Within PBE+U, Tl2NiFeF7 (space group Imma) is found to have a total magnetic moment per atom of 0.27 μ_B/atom. Within PBE, orthorhombic TaZrSi2 (space group Pmm2) is found to have an atomic volume of 17.0 Å3/atom. orthorhombic TaLuO4 (space group Cmmm) was studied in SevenNet-l3i5 (machine-learned potential), where its atomic volume equals 13.0 Å3/atom. Measurements on TaLuO4 (P2/c) find a volume of 11.92 Å³/atom (diffraction). Within LDA+SOC, RuTi (space group Pm-3m) (on the lattice of RuAl) is found to have a near-Fermi-level density of states (DOS, window half-width ≈ 0.2 eV) of 0.258 states/eV per atom and a mean magnitude of the group velocity on the Fermi surface of 7.778 10⁵ m/s. hexagonal FeGe was studied in r2SCAN, where its near-Fermi-level density of states (DOS, window half-width ≈ 0.2 eV) equals 0.519 states/eV per atom, its spin polarization ratio near the Fermi energy equals -1.00 % and its largest on-site spin moment equals 2.408 μ_B. In the lab, FeGe (P6/mmm) shows an ordered moment of 1.6 μB (single crystal, for Fe, 4.2 K, single-crystal neutron diffraction). Within PET-OMAD-S (machine-learned potential), Cs3Rb2Br2I3 (space group I4/mmm) (+1.6% uniaxial strain along [001]) is found to have an atomic volume of 49.9 Å3/atom. cubic TiNaTlF6 (space group F-43m) was studied in PBE, where its E_form equals -2.99 eV per atom. Within HSE06@PBE, monoclinic Zn5MgO6 (space group Cm) (-1% uniaxial strain along [100]) is found to have a calculated VBM–CBM gap of 2.95 eV. orthorhombic Fe4STe3 (space group Pmm2) (+2% biaxial strain in the (100) plane) was studied in PET-OMat-S (machine-learned potential), where its atomic volume equals 22.5 Å3/atom. Within revTPSS, ScAlN2 (space group Cm) (on the lattice of ScGaN2) is found to have a calculated minimum direct energy gap of 2.909 eV. Within PBEsol, Cu4NH (space group P-43m) (+2.4% biaxial strain in the (001) plane) is found to have a theoretical density of 6.985 g/cm³, a mean nearest-neighbor separation of 1.662 angstrom, a shortest N nearest-neighbour distance of 1.841 angstrom, a longest N–X distance (X = first-shell neighbor) of 1.841 angstrom and an ε_⊥ (normal to the (001) plane) of -4.084 %. B2 AuZn (space group Pm-3m) was studied in PET-MAD-S 1.6 (machine-learned potential), where its atomic volume equals 15.6 Å3/atom. When it is measured, the volume is 16.23 Å³/atom (diffraction). Within rigid-ion Morse (force field), tetragonal Ti2CaBaO6 (space group P4/mmm) (+1.5% biaxial strain in the (001) plane) is found to have an energy relative to the unstrained structure of 4.146 meV per atom and a half-trace of the in-plane stress tensor (compression negative) of 3.580 GPa. 1T-NbTe2 (space group P-3m1) was studied in PBE+D3(BJ) (remark: without LO-TO splitting), where its maximum zone-center phonon frequency (no LO-TO splitting) equals 259 cm⁻¹. When NbTe2 (monoclinic distorted 1T, C2/m) is measured, the highest zone-centre phonon is 254.1 cm⁻¹ (Raman spectroscopy). Within PBEsol, tetragonal GaYN2 (space group I41/amd) is found to have a lowest optical phonon frequency at Γ (imaginary shown as negative) of -239.9 cm⁻¹. Within rev-vdW-DF2, trigonal MoW2NbS8 (space group P3m1) (-1.5% biaxial strain in the (0001) plane) is found to have an atomic volume of 17.8 Å3/atom.